DFT results

Task: estimate the HSEsol result for Ge5 Si1 (Imm2).
Answer: calculated band gap 1.0 eV

Q: What does vdW-DF give for B1 YN (+1% (001) biaxial strain)?
A: The volume is 15 Å³/atom.
In experiments on unstrained YN (Fm-3m), the volume is 14.65 Å³/atom (diffraction).

Q: What does r2SCAN give for intermetallic NbNiCuAl (P-6m2)?
A: The density of states within about 0.2 eV of the Fermi level is 0.443 states/eV per atom.

Task: estimate the r2SCAN result for intermetallic MgCuAl (I4mm) (using the MgZnAl cell parameters).
Answer: resistivity times mean free path, ρλ (along c) 9.049 10⁻¹⁶ Ω m²

Task: estimate the optB88-vdW result for Ba1 Mg2 S2 Se1 (Immm) (uniaxial [001] strain of -3%).
Answer: calculated smallest direct gap 2.018 eV

Q: What does HSE06 give for Y2CuAgC (yttrium copper silver carbide) (P4/mmm)?
A: The volume is 19 Å³/atom.

Q: What does HSE06 give for Cu2GeSeTe2 (Cm)?
A: The density of states within about 0.4 eV of the Fermi level is 0.147 states/eV per atom.

Task: estimate the rigid-ion Morse (force field) result for Mg3Zn2O5 (magnesium zinc oxide) (C2/m) (-0.75% (010) biaxial strain).
Answer: volume 9 Å³/atom

Q: What does PET-MAD-S 1.6 (machine-learned potential) give for In3GaSb4 (P-43m)?
A: The formation energy is -0.2 eV/atom.

Q: What does GW (G0W0 from r2SCAN) give for Ag2 Br2 Hg1 I2 (P1)?
A: The calculated smallest direct gap is 2.768 eV.

Task: estimate the r2SCAN result for As1 Ge2 Ti3 Zr3 (P-62m) (ε_biax = +2% in the (0001) plane, all other strains zero).
Answer: mean distance to the nearest neighbour 2.725 Å, shortest distance from Ge to its first shell of neighbours 2.748 Å and longest distance from Ge to its first shell of neighbours 2.883 Å

Q: What does MACE-MPA-0 (machine-learned potential) give for rhombohedral BaTiO3 (+1.6% (11-20) biaxial strain)?
A: The energy relative to the unstrained cell is 4.604 meV/atom and the mean in-plane stress, positive in tension is 3.251 GPa.

Task: estimate the PET-MAD-S 1.6+D3(BJ) (machine-learned potential) result for Al2 N1 P1 (R3m).
Answer: volume 15 Å³/atom

Q: What does r2SCAN give for Al1 As1 In3 P3 (Amm2)?
A: The lowest optical phonon at the zone centre (negative if imaginary) is 53.99 cm⁻¹, the mean lattice thermal conductivity at 300 K is 28.39 W/(m K) and the mean lattice thermal conductivity at 300 K with a single isotope of each element is 28.49 W/(m K).

Task: estimate the HSE06 result for intermetallic Ni5Pb (Cmmm) (remark: doubtful: it relaxed to a cell whose proportions differ from the given one's by over 8%).
Answer: formation energy 0.0 eV/atom

Task: estimate the PBEsol result for intermetallic WNb6Pd (I4/mmm) (remark: without LO-TO splitting).
Answer: highest zone-center phonon frequency 240 cm-1

Task: estimate the MS1 result for intermetallic PdCu4Sn (F-43m).
Answer: formation energy -0.1 eV/atom

Task: estimate the PBEsol result for intermetallic Nb2VAu9 (P-3m1).
Answer: formation energy 0.2 eV/atom

Task: estimate the MS0 result for C2 Nb4 P1 Zn1 (P-6m2).
Answer: formation energy -0.6 eV/atom

Task: estimate the PET-OMat-S (machine-learned potential) result for BaSrPdAg (Amm2) (remark: without LO-TO splitting).
Answer: highest zone-center phonon frequency 116 cm-1

Task: estimate the PBEsol result for As2 Mn3 O2 Sr2 (I-4m2).
Answer: net magnetic moment 0.5 μB/atom

Task: estimate the HSE06+D3(BJ) result for Ga3 In1 Sb4 Se4 (Cm).
Answer: volume 29 Å³/atom

Task: estimate the HSE06 result for TiHfCr4 (F-43m) (remark: without LO-TO splitting).
Answer: highest zone-center phonon frequency 369 cm-1

Task: estimate the LDA result for F1 Te1 Y1 (Cmcm).
Answer: volume 23 Å³/atom

Task: estimate the HSE06 result for Sr3Al2As4 (strontium aluminum arsenide) (C2/c) (P = 0.5 GPa).
Answer: calculated smallest direct gap 1.782 eV

Q: What does MACE-MPA-0 (machine-learned potential) give for La2CdSi (lanthanum cadmium silicide) (Fm-3m)?
A: The bulk modulus is 47 GPa.

Task: estimate the DSH result for CsAuH2 (R-3m).
Answer: calculated smallest direct gap 6.089 eV

Q: What does PET-OMAD-S (machine-learned potential) give for ZrAgGa2 (P4/mmm) (-1.5% biaxial strain in the (001) plane)?
A: The volume is 17 Å³/atom.

Task: estimate the HSE06 result for Bi2 F1 Lu1 O4 (C2/m).
Answer: calculated smallest direct gap 3.953 eV

Q: What does HSE12 give for Rh2B (rhodium boride) (Pnnm)?
A: The calculated band gap is 0.0 eV.

Q: What does PBE0+SOC give for YCuHfS4 (Imma)?
A: The calculated band gap is 1.7 eV.

Q: What does r2SCAN give for Sc6AlN7 (Immm) (+0.8% biaxial strain in the (001) plane)?
A: The volume is 11 Å³/atom.